Simulation summary

formula; symmetry; functional; remark; result; experiment
CsClF2; R-3m; HSE; without LO-TO splitting; highest zone-center phonon frequency 478 cm-1; -
CaCO3; P21; HSE; -; calculated least direct gap 7.03 eV; -
monoclinic C3N3Cl3 (cyanuric chloride); C2/c; HSE06+D3; -; formation energy -0.02 eV/atom; -
orthorhombic GeHg2S4; Pmn21; r²SCAN; -; net magnetic moment 0.00 μB/atom; -
rhombohedral rubidium lutetium sulfide (RbLuS2); R-3m; HSE; -; calculated band gap 3.23 eV; RbLuS2 (R-3m): band gap = 4.0 eV (doped, band edge in photoluminescence excitation)
cubic potassium lanthanum oxide (KLaO2); Fd-3m; r²SCAN; -; net magnetic moment 0.00 μB/atom; -
tetragonal Cu2Sb (dicopper antimonide); P4/nmm; r²SCAN; -; net magnetic moment 0.00 μB/atom; -
Sr2GeSe4; P21; HSE; -; calculated least direct gap 2.60 eV; Sr2GeSe4 (Ama2): band gap = 2.0 eV (optical)
tetragonal magnesium aluminum antimonide (MgAlSb); I4/mmm; DFT-LDA; -; "density 4.45 g/cm³; states at Fermi level 0.38 per eV per atom"; -
tetragonal thallium tin telluride (Tl2SnTe5); I4/mcm; r2SCAN+rVV10; -; volume 33.4 Å³/atom; -
tetragonal BrFY; P4/nmm; r2SCAN+rVV10; -; "least plasma energy over polarisations 0.06 eV; share of sunlight that a flat surface absorbs 65 %; plasmonic quality −ε1/ε2 at 1550 nm 0.17; reflectance at 1550 nm 52 %; contrast of the reflectance between polarisations at 1550 nm 1 points"; -
monoclinic CsF5I2Zr; P2/m; r2SCAN+rVV10; -; calculated band gap 1.74 eV; -
monoclinic Li-Sr-Mg-Rh compound LiSr2MgRh; P21/m; r²SCAN; -; formation energy -0.18 eV/atom; -
rhombohedral Li-Pt-Ga compound Li2PtGa2; R-3m; r²SCAN; -; "share of sunlight that a flat surface absorbs 33 %; plasmonic quality −ε1/ε2 at 633 nm 0.57; reflectance at 633 nm 61 %; transmittance of daylight through a film 10 nm thick 36 %; contrast of the reflectance between polarisations at 633 nm 14 points; ratio of the second-greatest to the greatest of the three principal plasma energies 1"; -
rhombohedral lithium tantalum molybdenum oxide (LiTaMoO6); R3; DD-r2SCANH with spin-orbit coupling; -; excess of the least direct gap over the band gap by DD-r2SCANH 0.05 eV; -
cubic francium sodium indium iodide (Fr2NaInI6); Fm-3m; r²SCAN; -; electronic permittivity by r2SCAN 3.87; -
rhombohedral ordered Rb0.75Na0.25F; R-3m; r²SCAN; -; "electronic permittivity 2.03; lowest optical vibration 54 cm⁻¹; highest vibration at Γ, with the longitudinal shift 320 cm⁻¹; frequency of Na with the other atoms held 153 cm⁻¹"; -
tetragonal Sc-Ga-Al compound ScGa2Al3; P4/mmm; r²SCAN; -; formation energy -0.31 eV/atom; -
Pt3Ga; P4/mbm; r²SCAN; -; net magnetic moment 0.00 μB/atom; -
beta-zirconium nitride bromide; -; r2SCAN+rVV10; -; volume 18.7 Å³/atom; ZrNBr (Pmmn): volume = 21.37 Å³/atom (diffraction)
thorite (thorium silicate); -; Slack's formula on r2SCAN's elastic constants; -; lattice thermal conductivity at 300 K by Slack's formula 3.8 W/(m K); -
rhombohedral NaBiTi2O6 (sodium bismuth titanate); R3; r2SCAN+rVV10; -; formation energy -2.70 eV/atom; -
tetragonal sodium cadmium tin telluride (Na2CdSnTe4); I-42m; r2SCAN+rVV10; -; volume 30.8 Å³/atom; -
Ir4InSb12; Im-3; r²SCAN; -; net magnetic moment 0.00 μB/atom; -
orthorhombic BeB2 (beryllium diboride); Cmcm; GGA-PBEsol; -; rise of pressure for each kelvin at fixed volume and 300 K by PBEsol 2.49 MPa/K; -
orthorhombic Sc-Zr-Sn compound ScZr2Sn; Cmcm; r²SCAN; -; volume 22.4 Å³/atom; -
monoclinic AsO4Sb; P21/m; HSE; -; calculated band gap 4.71 eV; -
hexagonal Li-Pd-Ag compound Li4Pd3Ag; P-6m2; r²SCAN; -; net magnetic moment 0.00 μB/atom; -
Li6BAs3; R-3c; r2SCAN+D4; -; formation energy -0.54 eV/atom; -
tetragonal ordered LiSn0.5Ge0.5S2; I-42m; G0W0 from r2SCAN (with r2SCAN's spin-orbit coupling added); -; "calculated least direct gap by G0W0 with spin-orbit coupling 2.59 eV; calculated excess of the least direct gap over the band gap by G0W0 with spin-orbit coupling 0.07 eV"; -
ε-InNi; P6/mmm; r2SCAN+rVV10; -; volume 16.8 Å³/atom; -
tetragonal cesium yttrium fluoride (Cs3YF6); I4/mmm; r2SCAN+rVV10; -; volume 24.4 Å³/atom; volume = 23.21 Å³/atom (diffraction)